Simulation summary

formula, symmetry, system, method, result, observed
SnGe₂N₄, #160, (0001) in-plane biaxial strain of +0.8%, PET-MAD-S 1.6 (machine-learned potential), volume 11.2 Å³ per atom, -
Sc₂YN₃, #139, -, PBE, density of states within about 0.2 eV of the Fermi level 0.018 states/eV per atom, -
LaMg2Ge2, P-3m1, on the lattice of LaAl2Ge2, LAK, density of states within about 0.2 eV of the Fermi level 0.483 states/eV per atom, -
La3RuAl2O9, Cmmm, -, PBEsol, density of states within about 0.4 eV of the Fermi level 0.173 states/eV per atom; spin polarisation near the Fermi level -4.80 %, -
ZnHgSSe, #160, -2% strain applied along the [112̄0] axis, MACE-MPA-0 (machine-learned potential), "energy relative to the unstrained cell 1.692 meV/atom; uniaxial stress, positive in tension -1.075 GPa", -
FeSe, #186, -, rev-vdW-DF2, density 6.925 g/cm³; mean distance to the nearest neighbour 2.290 Å; lattice constant a 3.142 Å; lattice constant c 7.564 Å; shortest distance from Fe to another atom 2.290 Å, FeSe (P4/nmm): density 6.7 g/cm³ (300 K)
Hf₄NbN₅, #139, (001) in-plane biaxial strain of +4.5%, PBEsol, lattice constant a 3.302 Å; lattice constant c 22.06 Å; density 12.11 g/cm³; mean distance to the nearest neighbour 2.189 Å; shortest distance from N to its first shell of neighbours 2.149 Å; longest distance from N to its first shell of neighbours 2.336 Å, -
MoWS₄, #187, (0001) in-plane biaxial strain of +1%, GW (G0W0 from LDA), calculated band gap 1.19 eV, "unstrained MoWS4 (alloy, P63/mmc): band gap 1.4 eV (photoluminescence at ambient conditions)"
CsCaH3, Pm-3m, -, PBEsol, hole mass (harmonic mean over directions) 0.782 m_e, -
Ge₃Si₃N₈, #6, shear strain of +1.5% between the [100] and [010] directions, PBE0@PBE, calculated smallest direct gap 5.634 eV, -
MgNi₂Ge₂O₈, #165, -, PBE+U, magnetic moment 0.00 μB per atom, -
InGaNAs, #160, +1% strain applied along the [0001] axis, PW91, density of states within about 0.2 eV of the Fermi level 0.115 states/eV per atom, -
NbMnIrNi, #25, +1% strain applied along the [100] axis, PBEsol, volume 13.5 Å³ per atom, -
Cu4ClI3, Cm, +3.6% shear strain between [001] and [010], GFN1-xTB (tight binding), electron effective mass 0.23 electron masses, -
Ru₂Si, #62, (100) in-plane biaxial strain of +2%, r²SCAN, volume 13.3 Å³ per atom, -
AlBN₂, -, two-dimensional structure, LDA, ionization energy 5.69 eV, -
MgRh₂Al, #225, -, PBEsol, calculated band gap 0.00 eV, -
Ag₂GaAlO₄, #7, -, PBE+D4, electron effective mass 0.28 electron masses, -
CoPd₂Ni₃, #5, -3% strain applied along the [001] axis, PBEsol, "density of states within about 0.2 eV of the Fermi level 1.386 states/eV per atom; spin polarisation near the Fermi level -77.39 %; largest spin moment on one atom 1.908 μB; energy relative to the unstrained cell 6.363 meV/atom; uniaxial stress, positive in tension -5.479 GPa", -
Cd₂SeS, #31, "(001)-plane biaxial strain: +1.5%, cell clamped out of plane", revPBE, electron effective mass 0.09 electron masses, -
In₂GaAlSe₆, #187, -, MACE-MPA-0 (machine-learned potential), shear modulus (Hill average) 13.57 GPa; Young's modulus (Hill average) 37.75 GPa; elastic constant C11 77.79 GPa; elastic constant C12 68.38 GPa; elastic constant C13 32.47 GPa; elastic constant C33 97.79 GPa, -
BaCaTi₂O₆, #25, -, SevenNet-l3i5 (machine-learned potential), formation energy -3.08 eV per atom, -
MnP-type PdSn, -, (010) in-plane biaxial strain of +1%, LAK, density of states within about 0.2 eV of the Fermi level 0.219 states/eV per atom, -
Cd₂HgZnS₄, #156, -, Stillinger-Weber (force field), shear modulus (Hill average) 35.66 GPa; Young's modulus (Hill average) 92.09 GPa; elastic constant C11 124.6 GPa; elastic constant C12 48.72 GPa; elastic constant C13 46.29 GPa; elastic constant C33 129.7 GPa, -
SnGe3, P3m1, -0.5% uniaxial strain along [0001], MACE-MPA-0 (machine-learned potential), volume 26.2 Å³ per atom, -
SnAs₂S₂Te₂, #119, -, PBE, density of states within about 0.2 eV of the Fermi level 0.605 states/eV per atom, -
2H-AuAlO₂, -, -, PBEsol, density 9.600 g/cm³; mean distance to the nearest neighbour 1.966 Å; lattice constant a 2.898 Å; lattice constant c 12.18 Å; mean distance from the Al site to its 6 nearest neighbours 1.922 Å, -
PdNiGe2, P21/m, -, WC+SOC, density of states within about 0.2 eV of the Fermi level 0.373 states/eV per atom, -
BaTiO₃, #38, -1.5% strain applied along the [010] axis, PET-OMat-S (machine-learned potential), lowest optical phonon at the zone centre (negative if imaginary) -117.2 cm⁻¹, -
nevskite (BiSe), -, (0001) in-plane biaxial strain of +1.5%, PET-OMAD-S+D3(BJ) (machine-learned potential), "energy relative to the unstrained cell 1.446 meV/atom; mean in-plane stress, positive in tension 0.572 GPa", -
RePt₉, #187, -, PET-OMat-S (machine-learned potential), volume 15.6 Å³ per atom, -
Ca₂H₃PO₆, #189, +3.6% strain applied along the [0001] axis, MACE-MPA-0 (machine-learned potential), "energy relative to the unstrained cell 3.220 meV/atom; uniaxial stress, positive in tension 2.617 GPa", -